{"formula": "BaCuZnGe2 (barium copper zinc germanide)", "sg": "#119", "xc": "hybrid DFT (HSE06)", "softest optical mode frequency at q = 0 (negative if unstable) [1/cm]": 59.51}
{"formula": "Cd2InSbO6", "sg": "#146", "xc": "hybrid DFT (HSE06)", "computed VBM–CBM gap [eV]": 2.40}
{"formula": "Mg2SnSe4 (magnesium tin selenide)", "sg": "#227", "xc": "MACE-MPA-0 (machine-learned potential)", "isotropic aggregate V_P [km/s]": 4.124, "transverse elastic wave velocity in the polycrystal [km/s]": 2.114, "Debye temperature from elastic wave velocities [K]": 239.3}
{"formula": "Ga5AlP4Sb2", "sg": "P3m1", "xc": "r2SCAN-L", "computed VBM–CBM gap [eV]": 0.00}
{"formula": "InGa2NAsP", "sg": "#6", "case": "56% unlike-species pairs, Pm ordering", "xc": "DFT (r2SCAN)", "density ρ [g/cc]": 5.335, "mean nearest-neighbour (NN) spacing [Å]": 2.202, "a-axis lattice constant [Å]": 6.591, "unit cell dimension b [Å]": 3.801, "lattice parameter c [Å]": 9.297, "lattice parameter β (conventional cell) [°]": 90.00}
{"formula": "Zr6C (zirconium carbide)", "sg": "#162", "xc": "SOGGA", "volume [A^3/atom]": 20.4}
{"formula": "PdPbBr6 (palladium lead bromide)", "sg": "#166", "xc": "DFT-LDA", "remark": "doubtful: the gap is so narrow that the bands may be crossed or inverted", "computed VBM–CBM gap [eV]": 0.13}
{"formula": "AgSn2InTe4 (silver tin indium telluride)", "sg": "#10", "xc": "DFT (r2SCAN)", "density of electronic states g(E) within roughly 0.2 eV on either side of the Fermi level [states/eV per atom]": 0.393}
{"formula": "calcium diselenite (CaSe2O5)", "sg": "#15", "xc": "DFT (r2SCAN)", "hole conductivity effective mass (directional harmonic mean) [m₀]": 2.829}
{"formula": "Cs2ThI6 (cesium thorium iodide)", "sg": "#225", "xc": "DFT (PBEsol)", "bulk modulus B_0 [GPa]": 10}
{"formula": "LiFeSe2 (lithium iron selenide)", "sg": "#122", "xc": "DFT (PBEsol)", "remark": "not the ground state", "density of electronic states g(E) within roughly 0.2 eV on either side of the Fermi level [states/eV per atom]": 0.774, "DOS spin polarization near E_F [%]": -10.92, "largest atomic spin magnetic moment [μB]": 1.100}
{"formula": "Hf2CrMoN2 (hafnium chromium molybdenum nitride)", "sg": "#38", "xc": "DFT (PBEsol)", "density of electronic states g(E) within roughly 0.2 eV on either side of the Fermi level [states/eV per atom]": 0.749, "polycrystalline shear modulus in the Voigt-Reuss-Hill approximation [GPa]": 92.44, "VRH Young's modulus [GPa]": 243.7, "largest atomic spin magnetic moment [μB]": 0.768, "Poisson's ratio from the Hill-averaged bulk and shear moduli": 0.318, "isotropic aggregate V_P [km/s]": 5.498}
{"formula": "ordered GaP0.6As0.4", "sg": "#5", "xc": "DFT (r2SCAN)", "shortest P nearest-neighbour distance [Å]": 2.362, "first-shell P bond distance (max.) [Å]": 2.371}
{"formula": "YZnAl", "sg": "P63/mmc", "case": "-2.4% biaxial strain in the (0001) plane", "xc": "DFT (r2SCAN)", "remark": "doubtful: the average over energy may be far from the value at the Fermi level itself, and can even change the other way", "density of electronic states g(E) within roughly 0.2 eV on either side of the Fermi level [states/eV per atom]": 0.505}
{"formula": "NaAg2AlF6 (sodium silver aluminum fluoride)", "sg": "#225", "case": "under 1.5 GPa pressure", "xc": "DD-r2SCANH", "computed VBM–CBM gap [eV]": 6.71}
{"formula": "Mg2SiS4", "sg": "#164", "case": "uniaxial strain ∥ [11-20]: +1%", "xc": "PBE0", "computed VBM–CBM gap [eV]": 4.07}
{"formula": "sodium hexafluorotantalate (NaTaF6)", "sg": "#132", "case": "+2.25% shear deformation between [001] and [110]", "xc": "DFT (r2SCAN)", "remark": "doubtful", "effective mass of electrons [m₀]": 6.40}
{"formula": "B20 cobalt monosilicide", "case": "+2% [111] uniaxial strain, lateral dimensions fixed", "xc": "OFR2", "strain energy per atom [meV per atom]": 4.539, "σ_uniaxial (tensile > 0) [GPa]": 7.672}
{"formula": "Fe-Pt-Pd compound Fe4PtPd", "sg": "#216", "case": "spin-parallel state", "xc": "DFT (PBEsol)", "volume [A^3/atom]": 12.3}
{"formula": "α-uranium(VI) oxide", "sg": "#164", "xc": "DFT (PBEsol)", "relative total energy (P212121 phase taken as zero) [meV per atom]": 3.53}
{"formula": "Ti4WN5", "sg": "I4/mmm", "xc": "DFT (r2SCAN)", "density ρ [g/cc]": 7.654, "mean nearest-neighbour (NN) spacing [Å]": 2.115, "a-axis lattice constant [Å]": 3.013, "lattice parameter c [Å]": 21.29, "avg. NN distance at the W site (6 neighbors) [Å]": 2.141}
{"formula": "lutetium monoselenide (LuSe)", "sg": "#194", "xc": "DFT (r2SCAN)", "volume [A^3/atom]": 22.2, "experiment": "LuSe (Fm-3m): volume = 21.67 Å³/atom (diffraction)"}
{"formula": "YCu2Sn2", "sg": "P4/nmm", "case": "-2% biaxial strain in the (001) plane", "xc": "hybrid DFT (HSE06)", "computed VBM–CBM gap [eV]": 0.00}
{"formula": "InGa7Se7S", "sg": "P3m1", "case": "at 4.5 GPa", "xc": "PBEsol+D3", "computed smallest valence-to-conduction band gap at the same k-point [eV]": 0.883}